First-principles data

At the HSE06 level, PbCsF3 (P4mm, No. 99) shows a calculated energy band gap of 4.40 eV.
According to HSE06, Al6Ga3Sb5As4 (Imm2, No. 44) has a calculated energy band gap of 0.94 eV.
According to HSE06, Ag3Al5Se9 (P21/c) has a calculated energy band gap of 2.52 eV.
At the HSE06 level, TaSn2Pb4AsO13 (Pmn21, No. 31) shows a calculated energy band gap of 2.33 eV.
At the LDA level, NbTi8Si2 (Pbam, No. 55) shows a calculated energy band gap of 0.00 eV.
According to HSE06, PdGeS (P213) has a calculated energy band gap of 0.57 eV.
According to r2SCAN, Be3AgCu5Ti (P4mm, No. 99) has a calculated energy band gap of 0.00 eV.
According to r2SCAN, VSi2 (F222, No. 22) has a calculated energy band gap of 0.00 eV. In experiments on VSi2 (P6222), the band gap is 0 eV (a metal, no gap).
According to r²SCANh, GeWO4 (P-421m, No. 113) has a calculated energy band gap of 1.00 eV.
At the r2SCAN level, ScSnSbO6 (P42nm) shows a calculated energy band gap of 2.75 eV.
According to HSE06, Ti2ZnMgO6 (R3, No. 146) has a calculated energy band gap of 5.04 eV.
According to an optimally tuned hybrid with spin-orbit coupling, In6Cu3TlSiTe13 (R3, No. 146) has a calculated energy band gap of 1.31 eV.
According to DD-r²SCANH with spin-orbit coupling, Ge2Po3O10 (P-1, No. 2) has a calculated energy band gap of 3.35 eV.
According to r²SCAN+rVV10, InBi2O6 (P42/mnm, No. 136) has a calculated energy band gap of 0.00 eV.
At the r2SCAN level, Bi3SbO7 (P-1, No. 2) shows a calculated energy band gap of 2.84 eV. Measurements on it find a band gap of 2.71 eV (powder, UV-vis diffuse reflectance).
According to r²SCANh, La3AgIn2Se8 (I-42d) has a calculated energy band gap of 2.78 eV.